Calculated properties

r2SCAN predicts that Mg5Sn3(CN2)2N6 [R-3m] has a shear modulus of 51 GPa and a Young's modulus of 137 GPa.

r2SCAN gives Mg5Hf7Zr2N14 [C2/m] a formation energy of -1.7 eV per atom.

r2SCAN+rVV10 gives tetragonal GeS2 [I-42d] a shear modulus of 17 GPa and a Young's modulus of 42 GPa. In the lab, GeS2 (amorphous) shows a shear modulus of 6.06 GPa (glass, listed for glass transition range) and a Young's modulus of 20 GPa.

r2SCAN predicts that Pd2ThS4 [I4_1/a] has a formation energy of -1.2 eV per atom.

r2SCAN gives NaTaWSi4O14 [Pc] a volume of 14 Å³ per atom.

HSE06 predicts that Ba2In3GaP4 [P3m1] has a calculated band gap of 0.6 eV.

the Bethe-Salpeter equation (on r2SCAN's bands) gives Zn(C2H3O2)2·2H2O [C2/c] (gap: G0W0) a binding energy of the lowest singlet exciton by the Bethe-Salpeter equation of 3.315 eV, a height of the first bright exciton above the lowest singlet of 1760 meV, a separation of the lowest singlet from the first that isn't dark of 16 meV, a total oscillator strength of the first bright exciton of 0.32 per nm³, a best-polarised oscillator strength of the first bright exciton of 1.0 per nm³ and a height of the lowest singlet exciton above the lowest triplet of 376.0 meV.

r2SCAN gives CdTi2O5 [Cmcm] (remark: without LO-TO splitting) a highest zone-center phonon frequency of 791 cm⁻¹.

r2SCAN gives BiB3O6 [P2_1] a shear modulus of 110 GPa and a Young's modulus of 267 GPa.

r2SCAN predicts that ScMgB4 [P6/mmm] has a net magnetic moment of 0.0 μB per atom.

r2SCAN predicts that CuTaSe2 [P6_3mc] has a density of 8.95 g/cm³, an energy above competing phases of 111 meV/atom and a cohesive energy of 4.82 eV/atom.

HSE06 predicts that NbTe3Br [C2/c] has a calculated least direct gap of 1.12 eV.

r2SCAN, at 300 K with vibrations gives Cu3Ge [P6_3/mmc] a volume at 300 K with vibrations by r2SCAN of 12.61 Å³ per atom.

r2SCAN+U gives Tl2Mo4O13 [P6_3] a net magnetic moment of 0.0 μB per atom.

r2SCAN gives HfTa3N4 [P-6m2] a shear modulus of 223 GPa and a Young's modulus of 544 GPa.

r2SCAN predicts that Sc12Hf4N15 [Im-3m] has a ratio of the second-greatest to the greatest of the three principal plasma energies of 1, a share of sunlight that a flat surface absorbs of 49 %, a transmittance of daylight through a film 200 nm thick of 2 %, a plasmonic quality −ε1/ε2 at 555 nm of 0.00, a reflectance at 555 nm of 14 % and a contrast of the reflectance between polarisations at 555 nm of 0 points.

r2SCAN predicts that LiMg2GeP3 [Cc] has a shear modulus of 35 GPa and a Young's modulus of 88 GPa.

linear response in r2SCAN gives ScNb2CN2 [P-3m1] (spin-orbit: if heavy) an electron-phonon coupling λ of 0.85.

PBEsol predicts that Heusler DyCu2In (compare: mixture) (remark: 4f levels left out) has a volume in PBEsol of 17.33 Å³ per atom and a formation energy in PBEsol of -0.353 eV per atom. When it is measured, the volume is 17.91 Å³/atom (diffraction).

the bands' velocities (r2SCAN, with PBEsol's spin-orbit correction) gives TaNbC2 [R-3m] (spin-orbit: if heavy) a plasma energy in r2SCAN, with any correction for spin-orbit coupling of 7.24 eV.

r2SCAN predicts that Pt4ZnB2 [P-3m1] has a formation energy of -0.3 eV per atom.

r2SCAN gives HgBe4TeSe3 [P3m1] a formation energy of -0.7 eV per atom.

Meep, on r2SCAN+rVV10 with the gap of HSE06 predicts that RbKZn3Te4 [Ima2] has a wire-grid extinction ratio at 248 nm of 46.0 dB and a wire-grid transmittance at 248 nm of 38 %.

phonons at Γ and the response to a field (r2SCAN) gives KSnSb [P63mc] (temperature: 600, bands: hse06, carriers: electrons, doping: 19) a static permittivity, as AMSET was given it of 13.2 and a polar phonon's effective energy of 15 meV.